Computed values

VSb (Cmcm), no spin | r²SCAN | volume 19.9 Å³ per atom
Ca4La2Au2Cd (Immm) | r²SCAN | volume 31.5 Å³ per atom
Fe₃MnY₄O₁₂ (P2₁/c, No. 14) | r²SCAN | volume 11.2 Å³ per atom
Pt₂CuSrO₆ (Cmmm, No. 65) | r²SCAN | volume 12.1 Å³ per atom
Sb2O3 (P3) | PBE | volume 31.9 Å³ per atom; vs measured: Sb2O3 (Fd-3m): volume = 17.10 Å³/atom (diffraction)
Pt₃Ni₃Mn₂ (R3̄m, No. 166) | r²SCAN | volume 13.3 Å³ per atom
TaLuON₂ (Pnma, No. 62) | r²SCAN | volume 11.9 Å³ per atom
CeCo5P3 (P4/mmm) | r²SCAN | volume 13.0 Å³ per atom
Cr2AsP3 (Pm) | r²SCAN | volume 15.8 Å³ per atom
RhFeBa₃O₇ (I4mm, No. 107) | r²SCAN | volume 14.0 Å³ per atom
LiAc2OsO6 (P21/c) | r²SCAN | volume 12.9 Å³ per atom
Pt₂Yb₂Br (R3̄m, No. 166) | r²SCAN | volume 25.6 Å³ per atom
LuNaBr₄ (P2/c, No. 13) | r²SCAN+rVV10 | volume 30.5 Å³ per atom
Ag₃TlTe₂ (Pm, No. 6) | PBE | volume 30.3 Å³ per atom
FeMoS₃O₁₂ (R3̄, No. 148) | r²SCAN | volume 13.4 Å³ per atom
Al₃CuO₆ (R3, No. 146) | PBE | volume 9.1 Å³ per atom
Bi₂Mg₂LiK (P4/nmm, No. 129) | HSEsol | volume 29.1 Å³ per atom
Ru₇U₄Si₆ (Im3̄m, No. 229) | PBE | volume 16.1 Å³ per atom
SrLi₂Ge₂ (I4/mmm, No. 139) | r²SCAN | volume 21.9 Å³ per atom
ZnSrSbH (P6₃mc, No. 186) | HSE06 | volume 22.0 Å³ per atom
TiPO₃F₃ (P2₁/c, No. 14) | r²SCAN+rVV10 | volume 13.2 Å³ per atom
Pm₂O₃ (R3̄c, No. 167) | r²SCAN | volume 16.2 Å³ per atom
FeGa2Se4 (I-4) | r²SCAN+rVV10 | volume 23.9 Å³ per atom
TlTaN2 (R-3m) | r²SCAN+rVV10 | volume 14.3 Å³ per atom